Calculated properties

Cu2InScO4 (P-31m, #162), +1.5% strain applied along the [0001] axis / PBE / directionally averaged hole effective mass (harmonic mean) 2.703 m0 / strain-induced change in total energy 2.296 meV atom⁻¹ / uniaxial stress (+ tensile, − compressive) 3.654 GPa
spinel ZnNi2O4 / revTPSS / net magnetization 0.3 μB per atom
CuIn (R-3m, #166) / PBEsol (remark: doubtful) / mean Fermi velocity ⟨v_F⟩ 10.48 10⁵ m/s
VSe2 (P-3m1, #164) / PBE+D3(BJ) / V/N 19 Å³ per atom
β-NiAl, same cell size and shape as IrAl / TPSS / near-Fermi-level density of states (DOS, window half-width ≈ 0.2 eV) 0.455 states/eV per atom / mean Fermi velocity ⟨v_F⟩ 7.059 10⁵ m/s / largest atomic spin magnetic moment 0.000 μ_B
ZrCoAs (F-43m, #216) / PBE / a-axis lattice constant 5.839 Å / density 7.509 g/cm^3 / average distance from each atom to its closest neighbor 2.528 Å
Ba3ZrHf2O9 (P4/mmm, #123), (001)-plane biaxial strain: -0.5% / PBEsol / perpendicular strain ε_⊥ along the (001) normal 0.249 %
Hf2TiS6, freestanding sheet, under an in-plane biaxial strain of +1.5% / TPSS / VBM depth below vacuum 6.3 eV
CuScF2Cl2 (P4mm, #99) / r2SCAN (remark: doubtful: the gap is so narrow that the bands may be crossed or inverted) / calculated direct gap E_g,dir 0.575 eV
rock-salt PbTe (Fm-3m), +1% uniaxial strain along [001] / PW91 / V/N 35 Å³ per atom [experiment: unstrained PbTe (Fm-3m): volume 33.73 Å³/atom (diffraction)]
ordered PbSn2S1.5Se1.5 (Pm, #6), -0.5% strain applied along the [001] axis / LDA / V/N 25 Å³ per atom
K3SI (R3, #146) / r2SCAN+D4 / V/N 43 Å³ per atom
HfPt2SSe5, freestanding sheet, uniaxial strain ε_xx = +1%, x ∥ shortest lattice vector / MACE-MPA-0 (machine-learned potential) / strain-induced change in total energy 0.782 meV atom⁻¹ / σ_2D (uniaxial, tensile positive) 0.660 N/m
BaH2 (Pnma) / r2SCAN / V/N 18 Å³ per atom [experiment: volume 18.54 Å³/atom (diffraction)]
Ge5Sn (I-4m2, #119) / PBEsol+SOC (remark: doubtful) / near-Fermi-level density of states (DOS, window half-width ≈ 0.2 eV) 0.046 states/eV per atom
ordered Mn3Al0.5Ga0.5C (Fm-3m, #225), spin-restricted / PBE / a-axis lattice constant 7.573 Å / density 6.889 g/cm^3 / average distance from each atom to its closest neighbor 2.050 Å